When Cl2CrO (Immm, #71) is calculated with r2SCAN+U (remark: the magnetic order is undecided), the largest atomic moment is 1.84 μB, the magnetisation is 0.31 T, the size of the spin polarisation at Fermi level is 100 % and the lead of parallel spins over the best other order is 0.5 meV per magnetic atom. We ran r2SCAN+U on F5K2V (P4/mmm, #123) and found that its largest atomic moment is 1.51 μB, its magnetisation is 0.00 T and its lead of parallel spins over the best other order is -15 meV per magnetic atom. We ran r2SCAN+U on F9K3Ti2 (C2, #5) (remark: the magnetic order is undecided) and found that its largest atomic moment is 0.69 μB, its magnetisation is 0.11 T and its lead of parallel spins over the best other order is 0.0 meV per magnetic atom. When Co3Ni2Zr (P6/mmm, #191) is calculated with GGA-PBE, the largest atomic moment is 1.46 μB, the magnetisation is 0.65 T, the size of the spin polarisation at Fermi level is 54 % and the lead of parallel spins over the best other order is 20 meV per magnetic atom. We ran r²SCAN on CuLaO3 (Imma, #74) and found that its largest atomic moment is 0.71 μB, its magnetisation is 0.00 T and its lead of parallel spins over the best other order is -90 meV per magnetic atom. When Cu2NiO3 (C2/c) is calculated with r²SCAN, the largest atomic moment is 1.54 μB and the magnetisation is 0.00 T. When AuMn2 (I4/mmm, #139) is calculated with GGA-PBE, the largest atomic moment is 3.48 μB, the magnetisation is 0.00 T, the size of the spin polarisation at Fermi level is 0.0 % and the lead of parallel spins over the best other order is -382 meV per magnetic atom. Experimentally, it has an ordered moment of 4.56 μB (single crystal, for Mn, 295 K, single-crystal neutron diffraction). When K2MnO2 (I4/mmm, #139) is calculated with r2SCAN+U, the largest atomic moment is 3.46 μB, the magnetisation is 0.00 T and the lead of parallel spins over the best other order is -145 meV per magnetic atom. When CuO4U (P2_1/c, #14) is calculated with r2SCAN+U, the largest atomic moment is 0.64 μB, the magnetisation is 0.00 T and the lead of parallel spins over the best other order is -6 meV per magnetic atom. We ran r2SCAN+rVV10 on Mn2Rh3Sb (P-3m1, #164) and found that its largest atomic moment is 3.98 μB, its magnetisation is 1.31 T, its size of the spin polarisation at Fermi level is 95 % and its lead of parallel spins over the best other order is 5 meV per magnetic atom. When F4RbTi (Cmcm, #63) is calculated with r²SCAN, the largest atomic moment is 0.69 μB, the magnetisation is 0.00 T and the lead of parallel spins over the best other order is -27 meV per magnetic atom. We ran r2SCAN+U on FeMn2O6Ru (R3, #146) (remark: the magnetic order is undecided) and found that its largest atomic moment is 4.08 μB, its magnetisation is 0.22 T and its lead of parallel spins over the best other order is -14 meV per magnetic atom. We ran r2SCAN+rVV10 on CrF6Nb (P-1, #2) and found that its largest atomic moment is 3.03 μB, its magnetisation is 0.55 T and its lead of parallel spins over the best other order is 1 meV per magnetic atom. When Al2CFe6 (Fm-3m, #225) is calculated with r²SCAN, the largest atomic moment is 2.39 μB, the magnetisation is 0.00 T, the size of the spin polarisation at Fermi level is 0.0 % and the lead of parallel spins over the best other order is -5 meV per magnetic atom. We ran r2SCAN+rVV10 on I4Lu2MnO2 (P-4m2, #115) and found that its largest atomic moment is 4.32 μB, its magnetisation is 0.00 T and its lead of parallel spins over the best other order is -97 meV per magnetic atom. We ran r²SCAN on BaCoHg2O5 (I4/mcm, #140) and found that its largest atomic moment is 2.79 μB, its magnetisation is 0.00 T, its size of the spin polarisation at Fermi level is 0.0 % and its lead of parallel spins over the best other order is -42 meV per magnetic atom. We ran r²SCAN on ThFe4Si4 (I4/mmm) and found that its largest atomic moment is 0.70 μB, its magnetisation is 0.00 T, its size of the spin polarisation at Fermi level is 0.0 % and its lead of parallel spins over the best other order is -145 meV per magnetic atom. When MnNbO4 (I4_1md, #109) is calculated with r2SCAN+U, the largest atomic moment is 3.39 μB and the magnetisation is 0.69 T. When Br2ClCrCs (Cc, #9) is calculated with r2SCAN+U, the largest atomic moment is 3.50 μB, the magnetisation is 0.00 T and the lead of parallel spins over the best other order is -7 meV per magnetic atom. When Gd4Pt3Sb2 (Amm2, #38) is calculated with GGA-PBE, the largest atomic moment is 6.95 μB, the magnetisation is 0.75 T, the size of the spin polarisation at Fermi level is 8 % and the lead of parallel spins over the best other order is -131 meV per magnetic atom. When FeVO3 (Cmcm) is calculated with r2SCAN+U, the largest atomic moment is 3.29 μB, the magnetisation is 0.81 T and the lead of parallel spins over the best other order is 5 meV per magnetic atom. In experiments on FeVO3 (phase not stated), the saturation moment per atom is 0.03 μB (4.2 K, at 11 kG, weak net moment, vibrating coil magnetometer). We ran r²SCAN on Li4CoN2 (Pmm2) and found that its largest atomic moment is 1.96 μB, its magnetisation is 0.00 T and its lead of parallel spins over the best other order is -353 meV per magnetic atom. We ran GGA-PBE on CoCuHf2 (Fm-3m, #225) and found that its largest atomic moment is 0.60 μB, its magnetisation is 0.00 T, its size of the spin polarisation at Fermi level is 0.0 % and its lead of parallel spins over the best other order is -9 meV per magnetic atom. We ran r²SCAN on Na2O6RuV (Fm-3m, #225) and found that its largest atomic moment is 1.04 μB, its magnetisation is 0.00 T, its size of the spin polarisation at Fermi level is 0.0 % and its lead of parallel spins over the best other order is -144.6 meV per magnetic atom.